Task: estimate the r2SCAN result for Ti2FeIr2PdZn2 in P-4m2.
Answer: formation energy -0.57 eV per atom

Task: estimate the AM05 result for Sr2Zn3Ga4Si in P-4m2 (remark: doubtful: it includes the strain energy of another functional's geometry).
Answer: formation energy -0.34 eV per atom

Task: estimate the PBEsol+D3 result for the indium tin oxide InSnO3 in P-31m (remark: doubtful: it includes the strain energy of another functional's geometry).
Answer: formation energy -1.49 eV per atom

Task: estimate the SCAN+rVV10 result for the barium titanium arsenide BaTiAs2 in Cmcm.
Answer: formation energy -1.09 eV per atom

Q: What does LDA give for the niobium carbide NbC in P-6m2 (remark: doubtful: it includes the strain energy of another functional's geometry)?
A: The formation energy is -0.19 eV per atom.
Experimentally, NbC (Fm-3m) has a formation enthalpy of -141 kJ/mol.

Task: estimate the HSE06 result for SrBa4Se4S in Immm.
Answer: formation energy -2.28 eV per atom

Task: estimate the r2SCAN result for Nb3TiSi2Sn2 in P-6m2.
Answer: formation energy -0.28 eV per atom

Task: estimate the BEEF-vdW result for TaW2Rh in Fm-3m.
Answer: formation energy 0.19 eV per atom

Task: estimate the PET-OMat-S (machine-learned potential) result for CoNi3 in I4/mmm.
Answer: formation energy 0.00 eV per atom

Q: What does r2SCAN give for the niobium bismuth nitride Nb2BiN6 in C2/m?
A: The formation energy is 0.43 eV per atom.

Task: estimate the optB88-vdW result for the mercury zinc selenide HgZn6Se7 in R3m (remark: doubtful: it includes the strain energy of another functional's geometry).
Answer: formation energy -0.61 eV per atom

Task: estimate the MS1 result for Y2STeH2 in P-3m1.
Answer: formation energy -1.44 eV per atom

Task: estimate the RPA@r2SCAN result for CuS in C2/m.
Answer: formation energy -0.25 eV per atom
Experimentally, CuS (P63/mmc) has a formation enthalpy of -53.1 kJ/mol, or -0.275 eV/atom (298 K).

Q: What does PBEsol give for the cesium silver oxide CsAgO2 in Cmcm?
A: The formation energy is -0.77 eV per atom.

Task: estimate the PBEsol result for Hg3S2Te in Cc (Cc order) (remark: doubtful: it relaxed to a cell whose proportions differ from the given one's by over 8%).
Answer: formation energy -0.15 eV per atom

Task: estimate the SevenNet-l3i5 (machine-learned potential) result for intermetallic TiTa2Al2 in P4/mbm.
Answer: formation energy -0.17 eV per atom